crystal, symmetry, method, volume [Å³ per atom], measured
Cl1 Nb1 Se1, No. 186, r2SCAN+D4, 21, -
rocksalt tin antimonide, No. 225, PBEsol, 28, volume 28.79 Å³/atom (diffraction)
Li1 Mg1 Si1 Tc1, No. 129, r2SCAN, 14, -
Al1 Ba1 F6 Li1, No. 216, r2SCAN, 13, "Al1 Ba1 F6 Li1 (P21/c): volume 12.84 Å³/atom (296 K, diffraction)"
Ga1 Na1 O2 Ti2, No. 164, r2SCAN, 12, -
B2 iron rhodium, -, PBEsol, 13, volume 13.41 Å³/atom (diffraction)
Ge1 Te4 Zr1, No. 36, r2SCAN, 31, "volume 29.04 Å³/atom (150 K, diffraction)"
Ga1 Sn3 Zr5, No. 193, r2SCAN, 21, volume 21.21 Å³/atom (diffraction)
Cd2 Ge1 O6 Si1, No. 146, r2SCAN, 11, -
Pd1 S2 Se2 Zr2, No. 6, r2SCAN, 22, -
scandium aluminate, No. 160, r2SCAN, 10, "ScAlO3 (Pnma): volume 9.30 Å³/atom (293 K, diffraction)"
Au1 Li2 N1, No. 216, PBEsol, 11, -